Simulation summary

GFN1-xTB (tight binding) gives Al8P3As5 in R3m a G_Hill of 31.45 GPa, a Hill Young's modulus EH of 81.78 GPa, a C11 of 118.1 GPa, a C12 of 47.39 GPa, a C13 of 39.29 GPa and a C33 of 126.2 GPa.

PBE+D3(BJ) predicts that 1T-HfS2 in P-3m1 has a G_Hill of 29.01 GPa, a Hill Young's modulus EH of 70.18 GPa, a C11 of 146.8 GPa, a C12 of 27.23 GPa and a C13 of 8.45 GPa.

SevenNet-0 (machine-learned potential) predicts that cubic Na3AuO in Pm-3m, No. 221 has a G_Hill of 19.80 GPa, a Hill Young's modulus EH of 49.49 GPa, a C11 of 63.33 GPa, a C12 of 17.70 GPa, a C44 of 18.02 GPa and a polycrystalline Poisson's ratio ν (Hill average) of 0.249.

DFT (LDA) gives 3R-WS2 in R3m a G_Hill of 50.24 GPa, a Hill Young's modulus EH of 121.0 GPa, a C11 of 268.8 GPa, a C12 of 62.35 GPa and a C13 of 18.06 GPa. In experiments on WS2 (P63/mmc), the Young's modulus is 302.4 GPa (monolayer).

DFT-PBE gives TlCl in F-43m a G_Hill of 0.54 GPa, a Hill Young's modulus EH of 1.60 GPa, an energy relative to the rock-salt phase of 66.32 meV per atom, a polycrystalline Poisson's ratio ν (Hill average) of 0.479 and an isotropic aggregate VP of 1.780 km s⁻¹. Measurements on TlCl (CsCl type, Pm-3m) find a Poisson's ratio of 0.33 (300 K, Hill average from single-crystal constants, ultrasonic pulse) and a longitudinal speed of sound of 2.271 km/s (298 K, Hill average from single-crystal constants, ultrasonic pulse). Measurements on TlCl (Pm-3m) find a shear modulus of 9.2 GPa and a Young's modulus of 24 GPa.

DFT-PBE predicts that hexagonal TiO2 in P6222, No. 180 has a G_Hill of 14.22 GPa, a Hill Young's modulus EH of 40.19 GPa, a C11 of 98.69 GPa, a C12 of 59.18 GPa and a C13 of 68.49 GPa. Experiment gives TiO2 (phase not stated) a Young's modulus of 283 GPa (298 K, isotropic average from single-crystal elastic constants). Experiment gives TiO2 (rutile, P42/mnm) a shear modulus of 111 GPa.

PET-OMat-S (machine-learned potential) predicts that rhombohedral CuAl5 in R-3c, No. 167 has a G_Hill of 12.08 GPa, a Hill Young's modulus EH of 34.48 GPa, a C11 of 115.6 GPa, a C12 of 75.80 GPa, a C13 of 58.59 GPa and a C33 of 102.9 GPa.

DFT-PBEsol predicts that tetragonal ordered InP0.5Sb0.5 in P-4m2, No. 115 has a G_Hill of 24.55 GPa, a Hill Young's modulus EH of 63.71 GPa, a C11 of 90.90 GPa, a C12 of 25.12 GPa, a C13 of 41.07 GPa and a C33 of 75.58 GPa.

EAM (force field) predicts that cubic Pd in Fm-3m, No. 225 has a G_Hill of 49.38 GPa, a Hill Young's modulus EH of 136.6 GPa, a C11 of 232.8 GPa, a C12 of 175.7 GPa and a C44 of 71.31 GPa. Measurements on Pd (Fm-3m) find a shear modulus of 44 GPa (fcc), a Young's modulus of 124 GPa (298 K), a C11 of 227.1 GPa (single crystal, 300 K), a C12 of 176 GPa (fcc, 298 K) and a C44 of 72 GPa (single crystal).

DFT-PBEsol predicts that Cu2InAlO4 in P-3m1 has a G_Hill of 47.97 GPa, a Hill Young's modulus EH of 130.2 GPa, a C11 of 199.3 GPa, a C12 of 85.74 GPa and a C13 of 111.3 GPa.

SevenNet-l3i5 (machine-learned potential) predicts that trigonal HfVCN in P3m1, No. 156 has a G_Hill of 115.8 GPa, a Hill Young's modulus EH of 306.7 GPa, a C11 of 443.0 GPa, a C12 of 214.5 GPa, a C13 of 194.8 GPa and a C33 of 527.8 GPa.

MACE-MPA-0 (machine-learned potential) predicts that Sc3GaN4 in C2/m has a G_Hill of 121.2 GPa, a Hill Young's modulus EH of 302.1 GPa, a polycrystalline Poisson's ratio ν (Hill average) of 0.247, an isotropic aggregate VP of 8.576 km s⁻¹, a transverse acoustic velocity vT in polycrystalline form of 4.973 km s⁻¹ and a Debye temperature (elastic) of 737.9 K.

PET-OMat-S (machine-learned potential) predicts that orthorhombic Ag3CuIn8 in C222, No. 21 (remark: doubtful: it relaxed to a cell whose proportions differ from the given one's by over 8%) has a G_Hill of 7.87 GPa, a Hill Young's modulus EH of 22.44 GPa, a polycrystalline Poisson's ratio ν (Hill average) of 0.425, an isotropic aggregate VP of 2.754 km s⁻¹, a transverse acoustic velocity vT in polycrystalline form of 0.993 km s⁻¹ and a Debye temperature (elastic) of 118.7 K.

GFN1-xTB (tight binding) predicts that rhombohedral ordered In0.4Ga0.4Al0.2P in R3m, No. 160 has a G_Hill of 32.14 GPa, a Hill Young's modulus EH of 83.69 GPa, a C11 of 115.4 GPa, a C12 of 49.73 GPa, a C13 of 42.03 GPa and a C33 of 136.5 GPa.

SevenNet-0 (machine-learned potential) gives LaNiHgSi in Cmmm a G_Hill of 27.19 GPa and a Hill Young's modulus EH of 73.39 GPa.

PET-OMat-S (machine-learned potential) predicts that rhombohedral Co2PtNi2 in R-3m, No. 166 has a G_Hill of 101.1 GPa, a Hill Young's modulus EH of 258.3 GPa, a C11 of 367.8 GPa, a C12 of 134.2 GPa, a C13 of 96.78 GPa and a C33 of 356.5 GPa.

PET-OMAD-S (machine-learned potential) gives monoclinic ordered CdS0.25Se0.25Te0.5 in Pm, No. 6 a G_Hill of 14.03 GPa, a Hill Young's modulus EH of 38.25 GPa, a polycrystalline Poisson's ratio ν (Hill average) of 0.363, an isotropic aggregate VP of 3.408 km s⁻¹, a transverse acoustic velocity vT in polycrystalline form of 1.579 km s⁻¹ and a Debye temperature (elastic) of 170.2 K.

DFT (LDA) gives zinc-blende InP a G_Hill of 34.40 GPa, a Hill Young's modulus EH of 88.99 GPa, a C11 of 101.5 GPa, a C12 of 56.96 GPa and a C44 of 46.07 GPa. Experimentally, InP (F-43m) has a shear modulus of 33 GPa, a Young's modulus of 89 GPa, a C11 of 102.2 GPa (zinc-blende, single crystal, 298 K, average of three measurements, ultrasound velocity), a C12 of 57.6 GPa (single crystal, 298 K) and a C44 of 45.6 GPa.

DFT-PBEsol predicts that K3Mo2O7Cl in P63/mmc has a G_Hill of 10.88 GPa, a Hill Young's modulus EH of 28.90 GPa, a C11 of 36.07 GPa, a C12 of 18.76 GPa and a C13 of 18.11 GPa.

SevenNet-0 (machine-learned potential) predicts that tetragonal Li2FeNiO4 in I-4m2, No. 119 has a G_Hill of 43.45 GPa, a Hill Young's modulus EH of 112.1 GPa, a C11 of 149.8 GPa, a C12 of 89.01 GPa, a C13 of 64.62 GPa and a C33 of 98.47 GPa.

MACE-MPA-0 (machine-learned potential) gives rhombohedral ordered SnS0.5Se0.5 in R-3m, No. 166 a G_Hill of 19.68 GPa, a Hill Young's modulus EH of 52.35 GPa, a C11 of 75.62 GPa, a C12 of 32.90 GPa, a C13 of 44.29 GPa and a C33 of 67.85 GPa.

PET-MAD-S 1.6 (machine-learned potential) predicts that cubic Cs2SeBrF6 in Fm-3m, No. 225 has a G_Hill of 3.81 GPa, a Hill Young's modulus EH of 10.64 GPa, a C11 of 29.38 GPa, a C12 of 11.08 GPa, a C44 of 1.92 GPa and a polycrystalline Poisson's ratio ν (Hill average) of 0.397.

WC gives rhombohedral ordered Mg0.75Zn0.25O in R-3m, No. 166 a G_Hill of 111.5 GPa, a Hill Young's modulus EH of 271.6 GPa, a C11 of 314.8 GPa, a C12 of 79.92 GPa and a C13 of 79.40 GPa.

DFT-PBE gives Pd2AgAu in Fm-3m a G_Hill of 26.66 GPa, a Hill Young's modulus EH of 75.14 GPa, a C11 of 139.1 GPa, a C12 of 137.7 GPa, a C44 of 85.54 GPa and a polycrystalline Poisson's ratio ν (Hill average) of 0.409.

SevenNet-0 (machine-learned potential) gives cubic ScInO3 in Pm-3m, No. 221 a G_Hill of 23.79 GPa, a Hill Young's modulus EH of 67.08 GPa, a C11 of 243.7 GPa, a C12 of 64.74 GPa, a C44 of 5.35 GPa and a polycrystalline Poisson's ratio ν (Hill average) of 0.410.

DFT-PBEsol gives zinc-blende GaSb in F-43m a G_Hill of 31.12 GPa, a Hill Young's modulus EH of 77.76 GPa, a C11 of 81.02 GPa, a C12 of 37.02 GPa, a C44 of 39.27 GPa and a polycrystalline Poisson's ratio ν (Hill average) of 0.249. Experimentally, it has a shear modulus of 35.4 GPa (zincblende, isotropic polycrystal average), a Young's modulus of 76 GPa (cubic, 298 K), a C11 of 88.4 GPa (at 298 K, from ultrasonic wave velocities), a C12 of 40.23 GPa (single crystal, 300 K), a C44 of 43.2 GPa (300 K) and a Poisson's ratio of 0.31 (zincblende).

SevenNet-0 (machine-learned potential) gives hexagonal Li2SeO in P-6m2, No. 187 (remark: doubtful: it relaxed to a cell whose proportions differ from the given one's by over 8%) a G_Hill of 7.84 GPa, a Hill Young's modulus EH of 22.31 GPa, a C11 of 48.70 GPa, a C12 of 40.95 GPa, a C13 of 42.03 GPa and a C33 of 121.5 GPa.

MACE-MPA-0 (machine-learned potential) predicts that TaMoIr3Co3 in Pm has a G_Hill of 134.7 GPa and a Hill Young's modulus EH of 349.0 GPa.

MACE-MPA-0 (machine-learned potential) gives Fe3Cu5 in Pmm2 a G_Hill of 47.98 GPa and a Hill Young's modulus EH of 128.7 GPa.

PBE+D3 predicts that cubic ordered InSb0.25As0.75 in P-43m, No. 215 has a G_Hill of 22.80 GPa, a Hill Young's modulus EH of 59.27 GPa, a C11 of 69.64 GPa, a C12 of 39.15 GPa and a C44 of 29.86 GPa.

MACE-MPA-0 (machine-learned potential) gives monoclinic AuInSn in Cm, No. 8 a G_Hill of 16.50 GPa, a Hill Young's modulus EH of 45.38 GPa, a polycrystalline Poisson's ratio ν (Hill average) of 0.375, an isotropic aggregate VP of 2.975 km s⁻¹, a transverse acoustic velocity vT in polycrystalline form of 1.330 km s⁻¹ and a Debye temperature (elastic) of 151.7 K.

MACE-MPA-0 (machine-learned potential) predicts that orthorhombic CaCuOS in Cmcm, No. 63 (remark: doubtful: it relaxed to a cell whose proportions differ from the given one's by over 8%) has a G_Hill of 26.33 GPa, a Hill Young's modulus EH of 71.36 GPa, a polycrystalline Poisson's ratio ν (Hill average) of 0.355, an isotropic aggregate VP of 5.402 km s⁻¹, a transverse acoustic velocity vT in polycrystalline form of 2.560 km s⁻¹ and a Debye temperature (elastic) of 342.6 K.